Computed values

TaLaN2O (space group Pbcm), (010) surface plane, 5.6 Å film | HSE06 | calculated direct band gap: 3.347 eV [lab value: bulk TaLaN2O (alloy, Imma): band gap 2.0 eV (optical measurement)]
magnesia, Ag_Mg, 1 in 16 | optB88-vdW | net spin magnetisation per cell: 1 μ_B | max. atomic spin moment ms: 0.406 μ_B
CaSrBa2 (space group R3m) | SevenNet-l3i5 (machine-learned potential) (remark: without LO-TO splitting) | highest-frequency Γ mode without LO–TO splitting: 101 1/cm
NbTeI3 (space group P2/c), sheet, 2 layers | HSE06+D3(BJ) | calculated E_gap: 1.33 eV
PtZrS2Se2 (space group P-3m1) | HSE06+D3(BJ) | calculated largest energy gap near the Fermi level: 0.343 eV | calculated energy separation between the highest filled and lowest empty states: 0.343 eV
Al3Sc4N7 (space group R3m) | SevenNet-0 (machine-learned potential) | formation enthalpy: -1.58 eV per atom
Cu3NiCo3 (space group R3m), (11-20) surface plane, 4.9 Å film | PBEsol (remark: doubtful) | near-EF spin polarization: -63.21 %
Mo2V3Nb2 (space group R-3m), (0001) surface plane, 6.2 Å film | r2SCAN | E_vac − EF: 3.71 eV
Cd2Hg4Zn6Te5Se7 (space group C2) | r2SCAN | harmonic average of the effective mass of holes over crystal directions: 0.149 m0 | E_mix (ref. CdHg2Zn3Se6 and CdHg2Zn3Te6, both Pmm2): 7.164 meV per atom
HfO2 (space group P42/nmc) | LAK | average volume per atom: 11.2 A^3/atom [lab value: HfO2 (P21/c): volume 11.53 Å³/atom (diffraction)]
wurtzite LiBr (space group P63mc), (10-10) surface, 7.2 Å film | PBEsol+D3 | valence band maximum below the vacuum level: 7.17 eV
SnGe12Si (space group R3m), neutral V_Ge (site 7 of 12), 42-atom cell | r2SCAN | average nearest-neighbor outward relaxation at the defect site: -0.279 Å | largest host-atom relaxation distance: 0.316 Å
AgNa2SbCl6 (space group R3), neutral O_i, 40-atom cell, from the pure elements | r2SCAN | defect formation enthalpy ΔHf: 0.86 eV
GaZn2Ti3 (space group P4/mmm), (110) surface plane, 7.9 Å film | r2SCAN+D3(BJ)+SOC | DOS within ~0.2 eV of EF: 1.145 states/eV per atom
Pd3Pt (space group I4/mmm), (100) surface plane, 5.8 Å film | r2SCAN | surface energy γ: 1.82 J m⁻²
BaNi4Au8 (space group I4/mmm), neutral Ni-on-Au antisite (14-fold site), 26-atom cell | r2SCAN | DOS within ~0.4 eV of EF: 0.914 states/eV per atom
Mg4PdAu2 (space group R-3m) | PET-OMAD-S (machine-learned potential) | average volume per atom: 18.4 A^3/atom
RhZr4Ge (space group I422) | r2SCAN | DOS within ~0.4 eV of EF: 0.935 states/eV per atom
TaLaGe (space group P4/nmm), (100) surface plane, 6.1 Å film | HSEsol | calculated E_gap: 0.00 eV
Mn2WSi (space group Fm-3m) | HISS (remark: doubtful) | DOS within ~0.2 eV of EF: 0.034 states/eV per atom
In3TiMg2S8 (space group R-3m) | HSE06 | DOS within ~0.4 eV of EF: 0.000 states/eV per atom | max. atomic spin moment ms: 0.872 μ_B
BaSrAg2AsSb (space group Imm2) | r2SCAN | mass per unit volume: 6.208 g/cm3 | mean nearest-neighbor separation: 2.952 Å | lattice parameter a: 4.710 Å | lattice parameter b: 17.74 Å | length of lattice vector c: 8.163 Å | avg. distance from Ba to its 12 NNs: 3.517 Å
AgAu4Ni (space group P4/mmm), (101) surface plane, 11.1 Å film | HSEsol | E_vac − EF: 4.96 eV
Ni4RuSi10 (space group R-3m), Ge_Si (site 4 of 5), 3.33% Ge | rev-vdW-DF2 | DOS within ~0.4 eV of EF: 0.273 states/eV per atom
BiAg2BaAs (space group P4/nmm) | HSE06 | calculated E_gap: 0.00 eV
Co2Ir (space group P-3m1), Ni_Co (site 4 of 4), 12.5% Ni | HISS (remark: not the ground state) | DOS within ~0.4 eV of EF: 0.335 states/eV per atom | near-EF spin polarization: -10.74 % | net spin magnetisation per cell: 18.32 μ_B | max. atomic spin moment ms: 2.537 μ_B
Pt4MoW (space group P4/mmm), (110) surface plane, 7.8 Å film | r2SCAN | surface energy γ: 2.62 J m⁻²
SnGeBi2Se5 (space group Cm) | r2SCAN | electron effective mass: 0.16 m0
Zn4SSe3 (space group P3m1) | DD-RSH-CAM | calculated largest energy gap near the Fermi level: 3.018 eV | calculated energy separation between the highest filled and lowest empty states: 3.018 eV
AuPt2 (space group P-3m1), (0001) surface plane, 7.0 Å film | r2SCAN | surface energy γ: 1.53 J m⁻²
magnesium selenate (space group Pnma), Zn_Mg, 1 in 8 | r2SCAN+D3(BJ)-ATM | energy of substitution: 3.23 eV
Sr2PtH6 (space group Cmce), (110) surface, 10.2 Å film | rev-vdW-DF2 | valence band maximum below the vacuum level: 4.17 eV